DFT results

SevenNet-0 (machine-learned potential) predicts that Ag1 Hf2 Ni1 (#38) has an E_form of -0.21 eV atom⁻¹.
In the lab, Al0.6Ga0.4N (alloy, wurtzite, P63mc) shows a band gap of 4.72 eV (film, 295 K, optical transmission). M06-SX gives Ga2Al3N5 (Imm2) (at 5 GPa) a theoretical min. direct gap of 4.934 eV.